DFT results

Q: What does DFT-PBE give for rhombohedral ordered RuSi₀.₂₅Ge₀.₇₅ [R3, #146]?
A: The density is 9.438 g/cc, the average nearest-neighbor distance is 2.440 Å, the unit-cell edge length a is 6.898 Å, the c is 8.330 Å and the average distance from the Ru site to its 13 nearest neighbors is 2.778 Å.

Q: What does DFT-PBEsol give for a two-dimensional crystal of As₂Se₃?
A: The average nearest-neighbor distance is 2.401 Å, the vertical height h between the lowest and highest atoms is 2.940 Å, the unit-cell edge length a is 4.139 Å, the lattice constant b is 12.02 Å and the average distance from the Se site to its 2 nearest neighbors is 2.438 Å.

Task: estimate the DFT-PBEsol result for orthorhombic LaRe₂SiC [Cmcm, #63] (remark: doubtful: it includes the strain energy of another functional's geometry).
Answer: enthalpy of formation -0.43 eV/atom

Task: estimate the CHGNet 0.3.0 (machine-learned potential) result for rhombohedral Sc₂O₃ [R3m, #160] (-1.2% axial strain in the [112̄0] direction).
Answer: ΔE vs. the undeformed cell 0.702 meV per atom and uniaxial stress (tension positive) -1.523 GPa

Task: estimate the mBJ result for cubic ScGe₂TaO₆ [Fm3̄m, #225] (under an applied pressure of 8 GPa).
Answer: computed direct gap E_g,dir 2.763 eV

Task: estimate the r2SCAN+rVV10 result for orthorhombic TlGaTi₂S₆ [Pmm2, #25] (remark: doubtful).
Answer: conduction-band effective mass 0.85 m_e

Task: estimate the PW91 result for MnNiCl4 [Cmmm] (+0.75% shear strain between [001] and [010]).
Answer: maximum atom-resolved spin moment 4.189 μB, ΔE vs. the undeformed cell 0.096 meV per atom and τ 0.201 GPa

Task: estimate the MACE-MPA-0 (machine-learned potential) result for 4H-SiC (-2% axial strain in the [112̄0] direction).
Answer: cell volume per atom 10.4 Å³ per atom
In the lab, unstrained SiC (R3m) shows a volume of 10.33 Å³/atom (diffraction).

Q: What does DFT-PBEsol give for beta-quartz GeO2 [P6222]?
A: The lowest zone-center optical phonon frequency (negative if imaginary) is -109.8 cm⁻¹ and the average ε_∞ is 2.776.
In the lab, GeO2 (P42/mnm) shows an electronic permittivity of 4.4 (along c).

Q: What does HSE06@PBE give for trigonal ordered AlSe₀.₇₅S₀.₂₅ [P3m1, #156] (biaxial ε_∥ = +1.6%, (0001) plane)?
A: The computed bandgap energy is 1.84 eV.

Task: estimate the MACE-MPA-0 (machine-learned potential) result for rhombohedral LaScRu₂O₆ [R3, #146].
Answer: enthalpy of formation -2.20 eV/atom

Q: What does GW (G0W0@PBE) give for orthorhombic RuSe₂ [Pnnm, #58]?
A: The computed direct gap E_g,dir is 1.046 eV.

Task: estimate the DFT-r2SCAN result for a two-dimensional crystal of ordered Hf₀.₅Ti₀.₅Se₂ (uniaxial Δa/a_0 = +4% at fixed transverse dimensions, with a the shortest lattice vector).
Answer: CBM depth below vacuum 5.41 eV

Task: estimate the PET-OMat-S (machine-learned potential) result for orthorhombic Sn₂SiGe₃ [Imm2, #44] (+1% biaxial (001) strain at constant perpendicular cell length).
Answer: ΔE vs. the undeformed cell 1.897 meV per atom and mean biaxial stress (tension positive) 1.089 GPa

Q: What does PET-MAD-S 1.6 (machine-learned potential) give for ZnSO4 [Pnma] (-3% biaxial strain in the (100) plane)?
A: The cell volume per atom is 11.0 Å³ per atom.
Experimentally, unstrained ZnSO4 (Pnma) has a volume of 11.55 Å³/atom (diffraction).

Q: What does DFT-PBEsol give for a sheet of GeSSe (+4% biaxial strain in its plane)?
A: The computed bandgap energy is 0.31 eV.